copper indium aluminum oxide (Cu3In2AlO6) (space group C2/m) | DFT (PBEsol) | calculated E_gap: 0.65 eV
Zr2CO (space group R-3m) | SevenNet-0 (machine-learned potential) | isotropic shear modulus μ (Hill approximation): 81.16 GPa | E_Hill: 214.0 GPa | C11: 321.9 GPa | C12: 147.8 GPa | C13: 141.5 GPa | C33: 270.7 GPa
magnesium oxide (MgO), (001) slab, film thickness 12.6 Å | r2SCAN meta-GGA | IP: 5.45 eV [observed: MgO (Fm-3m): ionisation energy 9.1 eV (UPS)]
GeP (space group C2/m), sheet, 2 monolayers | PBE+D3 | hole conductivity effective mass (directional harmonic mean): 0.375 m_0
Hg2Cd2SeTe3 (space group R3m), (11-20) slab, film thickness 4.6 Å | r²SCAN+D3(BJ) (remark: doubtful: it includes the strain energy of another functional's geometry) | surface energy σ: 0.27 J/m²
GeSiO4 (space group Cmmm), (010) surface, 6.2 Å film | DFT (PBE) | IP: 7.95 eV
sodium chromium oxide (NaCrO2) (space group C2/m) | DFT (PBEsol) | largest single-site spin moment (m_max): 2.312 μB
B2NP (space group R3m), (11-20) slab, film thickness 8.7 Å | vdW-DF-cx (remark: doubtful: it includes the strain energy of another functional's geometry) | surface energy σ: 0.83 J/m²
hafnium tungsten vanadium carbide (HfWVC3) (space group P3m1), (11-20) slab, film thickness 7.8 Å | DFT (PBE) | mean NN distance: 2.050 Å | z_max − z_min of the slab's atomic positions: 6.382 Å | shortest interatomic contact: 1.872 Å
CuPt-ordered GaAs0.5Sb0.5, (11-20) slab, film thickness 8.3 Å | PBE+D3(BJ) | E_vac − E_CBM: 3.93 eV
BaHg intermetallic (space group Pm-3m), neutral Ba vacancy (V_Ba), Hg-rich limit, 32-atom supercell | DFT (PBEsol) (remark: doubtful: it includes the strain energy of another functional's geometry) | formation enthalpy: 1.76 eV
Te8Se (space group C2), (100) slab, film thickness 3.7 Å | HSE06@PBE | calculated E_gap: 1.63 eV
rock-salt TiN (space group Fm-3m), (001) surface, 18.9 Å film | DFT (PBEsol) | density of states within about 0.2 eV of the Fermi energy: 0.398 states/eV per atom
orthorhombic GeSe, sheet, 3 monolayers | WC | E_vac − E_CBM: 3.70 eV [observed: GeSe (Pnma): electron affinity 4.27 eV (ionisation energy less the band gap)]
SrH2 (space group Fm-3m), (110) surface, 10.4 Å film | DFT-LDA | calculated minimum direct band gap: 1.061 eV
fcc Ac, (110) slab, film thickness 9.8 Å | DFT (PBEsol) (remark: doubtful) | density of states within about 0.2 eV of the Fermi energy: 1.765 states/eV per atom